Simulation summary

Formula  Space group  System  Theory  Remark  Volume [Å³ per atom]  experiment
orthorhombic Si₇C  Amm2  -  r2SCAN meta-GGA  -  17  -
tetragonal NbAg₂NaS₄  I4̄2m  -  DFT-LDA  -  23  -
TaWMoP3  Amm2  -  optB88-vdW  -  15  -
Hf2WMoN4  P4mm  -  PET-OMat-S (machine-learned potential)  -  11  -
tetragonal AgCoZr₄  I422  -  DFT (PBEsol)  -  19  -
14H-SiC  P3m1  uniaxial strain ∥ [112̄0]: -0.8%  DFT (PBEsol)  -  10  unstrained SiC (P3m1): volume = 10.35 Å³/atom (diffraction)
TiSi2C2Sn  P3m1  -  rev-vdW-DF2  -  14  -
TmVO4  I41/amd  -  PBE+U  -  13  volume = 12.66 Å³/atom (diffraction)
GeSi3O8  P312  P312 order with 50% unlike pairs  MACE-MPA-0 (machine-learned potential)  -  17  -
trigonal In₂YN₃  P3̄m1  -  DFT (PBEsol)  -  13  -
Mg3CdO4  Pm-3m  +1% biaxial strain in the (110) plane  WC  -  11  -
cubic AlLaO₃  -  at 9 GPa  PBEsol+D3  -  10  AlLaO3 (Pm-3m) at ambient pressure: volume = 11.08 Å³/atom (diffraction)
tetragonal Hg₅Se₄Te  I4̄m2  uniaxial strain ∥ [001]: -2%  PET-OMat-S (machine-learned potential)  -  32  -
NiHfO3  R3c  -  SevenNet-l3i5 (machine-learned potential)  -  11  -
orthorhombic CrMnCsF₆  Imma  -  PBE+U  -  17  -
orthorhombic Mg₃CdS₂Se₂  Cmm2  -  RPBE  -  26  -
cubic perovskite IrBaO₃  -  -  DFT (PBEsol)  doubtful  13  volume = 13.79 Å³/atom (diffraction)
triclinic Zn₂SeTe  P1  -  DFT (PBEsol)  -  25  -
monoclinic SiO₂  C2/c  (001) in-plane biaxial strain of -2.25%  DFT (PBE)  -  15  unstrained SiO2 (C2/c): volume = 17.22 Å³/atom (diffraction)
chalcopyrite GaCuS₂  -  space group Cc before optimization  PET-OMat-S (machine-learned potential)  -  19  volume = 18.72 Å³/atom (diffraction)
TlSe-type TlS  -  at 4 GPa  DFT (PBEsol)  -  23  TlS (I4/mcm) at ambient pressure: volume = 25.76 Å³/atom (diffraction)
orthorhombic NbTaHf₂C₄  Imm2  -  DFT (PBE)  -  12  -
trigonal MnCdSSe  P3m1  ferromagnetic (101̄0) planes stacked antiferromagnetically  DFT (PBE)  -  25  -
BiSb3Se2Te4  R3m  -1.5% biaxial strain in the (0001) plane  PET-OMat-S+D3(BJ) (machine-learned potential)  -  30  -